DFT results

Formula	Symmetry	Case	Theory	Remark	Result	expt.
TiLi4B4	No. 164	-	DFT-r2SCAN	-	formation energy -0.47 eV/atom	-
ScCuS2	No. 156	-	DFT-HSE06	-	theoretical band gap 1.89 eV	band gap 1.8 eV (optical absorption)
BaRh2P2	I4/mmm	-	DFT-r2SCAN	-	resistivity at 300 K 36.4 μΩ cm	-
NiSiS	No. 29	-	DFT-r2SCAN	-	volume 13.9 Å³/atom	-
OsSc3Y3Te2	No. 189	-	DFT-r2SCAN	-	volume 24.7 Å³/atom	-
AgLi2Si2	No. 141	-	DFT-r2SCAN	-	density 3.77 g/cm³; energy above competing phases 63 meV/atom; cohesive energy 3.22 eV/atom; states at Fermi level 0.17 per eV per atom	-
CrB-type GaLu	-	-	DFT-r2SCAN	-	theoretical band gap 0.00 eV	-
Er3LiSiS7	No. 173	-	DFT-HSE06	4f levels left out	theoretical band gap 3.39 eV	-
CsTaB2O6	P-62m	-	DFT-r2SCAN	-	density 4.94 g/cm³; energy above competing phases 35 meV/atom; cohesive energy 6.56 eV/atom	-
RbB2F7	Pc	-	DFT-r2SCAN	-	electronic permittivity 1.79	-
ThAsH	No. 129	-	DFT-PBE	-	formation energy -0.98 eV/atom	-
LuTlLi2O4	No. 119	-	r2SCAN, of the electrons alone	-	refractive index 2.232; birefringence 0.106	-
K2PdF4	C2/m	-	r2SCAN, of the electrons alone, at long wavelengths	-	refractive index 1.513; birefringence 0.099	-
HgGe	No. 166	-	r2SCAN+rVV10	-	magnetic moment 0.00 μB/atom	-
Cd3Li2SiAs4	No. 121	-	DFT-r2SCAN	-	theoretical Kane energy of the transition across the least direct gap 6.93 eV; theoretical height of the onset of absorption above the band gap 0.23 eV	-
Cs2As2P	Fmmm	-	r2SCAN+rVV10	-	theoretical least direct gap 0.74 eV	-
SrRaSb	No. 139	-	r2SCAN+rVV10	-	volume 42.2 Å³/atom	-
Ag4TlTe3	No. 123	-	DFT-r2SCAN	-	lowest optical vibration 22 cm⁻¹; highest vibration at Γ, without the longitudinal shift 137 cm⁻¹; frequency of Tl in step with its own copies 22 cm⁻¹	-
AlBeF5	No. 15	-	r2SCAN+rVV10	-	formation energy -3.74 eV/atom	-
Ge2SCl2	Cmcm	-	r2SCAN+rVV10	-	density 2.95 g/cm³; energy above competing phases 37 meV/atom; cohesive energy 3.42 eV/atom	-
LuTlTe2	No. 166	-	r2SCAN, of the electrons alone	-	birefringence 0.117; refractive index 2.998	-
BiYbLi	No. 62	-	DFT-HSE06	-	theoretical band gap 0.40 eV	-
HfPb3SiSe7	No. 173	-	DFT-r2SCAN	-	magnetic moment 0.00 μB/atom	-
ZnAgPO4	No. 82	-	DFT-r2SCAN	-	volume 13.5 Å³/atom	ZnAgPO4 (P21/c): volume 14.08 Å³/atom (296 K, diffraction)
BiPb3AgTe5	No. 160	-	DFT-HSE06	-	theoretical least direct gap 0.84 eV	-
AuAg3S2	No. 214	-	DFT-r2SCAN	-	theoretical band gap 0.56 eV	-
AgLiBr2	No. 122	-	r2SCAN+rVV10	-	mean mass of the heavier carrier 2.67 mₑ; ratio of the heavier carrier's mean mass to the lighter one's 7.32	-
K2SrBeI6	Cmc21	temperature: 300	Boltzmann equation in PET-MAD, on a structure that the potential relaxed and DFT didn't	-	mean lattice thermal conductivity at 300 K by the Boltzmann equation in a learned potential 0.24 W/(m K); lattice thermal conductivity in its best direction at 300 K by the Boltzmann equation in a learned potential 0.26 W/(m K); lattice thermal conductivity in its worst direction at 300 K by the Boltzmann equation in a learned potential 0.23 W/(m K); ratio of the best direction's lattice thermal conductivity to the worst's at 300 K by the Boltzmann equation in a learned potential 1.14; mean lattice thermal conductivity with one isotope of each element at 300 K by the Boltzmann equation in a learned potential 0.24 W/(m K); mean width of the phonons, as a share of their frequency, at 300 K by the Boltzmann equation in a learned potential 6.4 %	-
Sm2O2CN2	No. 164	-	DFT-r2SCAN	-	density 5.89 g/cm³; energy above competing phases -74 meV/atom	-
Pb2PdRh3Y2	No. 115	-	DFT-r2SCAN	-	theoretical band gap 0.00 eV	-
NaPd3O4	Pm-3n	-	DFT-r2SCAN	-	spin polarisation of the current, negative for the minority spin 0.0 %; lowest plasma frequency of any direction 2.96 eV; highest plasma frequency of any direction 2.96 eV; resistivity times mean free path 21.0 10⁻¹⁶ Ω m²; resistivity times mean free path, along the best axis 21.0 10⁻¹⁶ Ω m²; resistivity times mean free path, along the worst axis 21.0 10⁻¹⁶ Ω m²	-
HfGa5Sm3O14	No. 1	-	DFT-r2SCAN	-	bulk modulus 145 GPa	-